Computed values

LiMgGaO3 (space group Imm2) by MACE-MPA-0+D3(BJ) (machine-learned potential) → compression modulus 156 GPa
double perovskite Ba2O6ScTa (space group Fm-3m, no. 225) by HSE06 → V/N 14 Å^3/atom
manganese mononitride (space group P-62m, no. 189) by SevenNet-0 (machine-learned potential) → V/N 9 Å^3/atom
GaMoW (space group I4mm, no. 107) by HSE12s+SOC → electronic density of states near the Fermi level (within about 0.2 eV) 0.643 states/eV per atom, average vF 4.520 10⁵ m/s
Cs2F6NaZn (space group Fm-3m, no. 225), at 4 GPa by AM05 (remark: doubtful: the average over energy may be far from the value at the Fermi level itself, and can even change the other way) → electronic density of states near the Fermi level (within about 0.2 eV) 0.927 states/eV per atom
ClCs4I4Tl (space group I4, no. 79) by r²SCAN → Γ-point frequency of the computational cell's topmost phonon branch 104.6 cm-1, excess enthalpy over a mechanical mixture of I4 Cs4TlCl5 and I4 Cs4TlI5 3.225 meV per atom
HfTaW (space group Imma, no. 74) by PET-MAD-S 1.6 (machine-learned potential) → V/N 19 Å^3/atom
antimony pentoxide (space group Fdd2, no. 43), -1% biaxial strain in the (001) plane by GGA-PBEsol → V/N 14 Å^3/atom [experimental value: unstrained Sb2O5 (C2/c): volume 11.37 Å³/atom (diffraction)]
Al7Co (space group Fm-3m, no. 225) by GGA-PBEsol → calculated density 3.492 g/cc, average nearest-neighbor distance ⟨dNN⟩ 2.752 Å, unit-cell edge length a 7.783 Å, average distance from the Al site to its 12 nearest neighbors 2.752 Å
K2NiF4-type dicalcium silicate, +1% biaxial strain in the (100) plane by rigid-ion Morse (force field) → E_strain 1.548 meV per atom, direction-averaged in-plane stress σip (positive for tension) 2.235 GPa
MgZn2SeTe2 (space group P3m1), +2.4% uniaxial strain along [0001] by r²SCAN → unit-cell edge length a 4.263 Å, c-axis lattice parameter 10.82 Å, calculated density 4.771 g/cc, average nearest-neighbor distance ⟨dNN⟩ 2.615 Å, minimum first-shell coordination distance d_min of Te 2.638 Å, longest Te bond length in the first coordination shell 2.729 Å
chalcopyrite silver indium sulfide by HISS → V/N 24 Å^3/atom [experimental value: volume 24.16 Å³/atom (diffraction)]
vanadium diboride (space group R-3m, no. 166), +1.6% uniaxial strain along [0001] by HSE06 → electronic density of states near the Fermi level (within about 0.2 eV) 0.142 states/eV per atom, E_strain 3.762 meV per atom, uniaxial stress σ (positive in tension) 9.248 GPa
GaClBr2 (space group P1) by HSE06+D3(BJ) → calculated Eg 3.8 eV
Mo2Ru3Ti (space group P4/mmm, no. 123), on the lattice of TiTa2Ru3 by r2SCAN+SOC → electronic density of states near the Fermi level (within about 0.2 eV) 1.146 states/eV per atom
B2 PtSc (space group Pm-3m, no. 221) by GGA-PBEsol → compression modulus 153 GPa
B1 sodium bromide, +2% uniaxial strain along [110] by PET-OMAD-S+D3(BJ) (machine-learned potential) → E_strain 0.880 meV per atom, uniaxial stress σ (positive in tension) 0.574 GPa
Hf2RhZr3 (space group R-3m, no. 166) by GGA-PBEsol (remark: without LO-TO splitting) → maximum zone-center phonon frequency (no LO-TO splitting) 277 cm-1
barium azide (space group P21/m, no. 11) by vdW-DF → V/N 17 Å^3/atom
AgNi4Sc (space group F-43m, no. 216) by PET-OMat-S (machine-learned potential) → longitudinal sound velocity vl (polycrystalline) 5.540 km s⁻¹, polycrystalline shear wave velocity 3.028 km s⁻¹, θD from the mean sound velocity 424.9 K
Rb2PdClF2Br (space group Amm2) by GGA-PBEsol → G_VRH 9.06 GPa, isotropic Young's modulus in the Voigt–Reuss–Hill (VRH) scheme 23.04 GPa, Γ-point frequency of the computational cell's topmost phonon branch 492.3 cm-1, excess enthalpy over a mechanical mixture of Amm2 Rb2PdF3Br and Amm2 Rb2PdCl3Br 9.926 meV per atom, ν (Hill average) 0.272, longitudinal sound velocity vl (polycrystalline) 2.651 km s⁻¹
BaCuAs2 (space group Cmcm) by GGA-PBEsol (remark: without LO-TO splitting) → maximum zone-center phonon frequency (no LO-TO splitting) 201 cm-1
Ba2BiO6Ta (space group C2/m, no. 12), -1% uniaxial strain along [001] by PET-OMat-S (machine-learned potential) → E_strain 0.797 meV per atom, uniaxial stress σ (positive in tension) -1.553 GPa
InB4As5 (space group Imm2) by r²SCAN (remark: doubtful: the gap is so narrow that the bands may be crossed or inverted) → calculated Eg 0.1 eV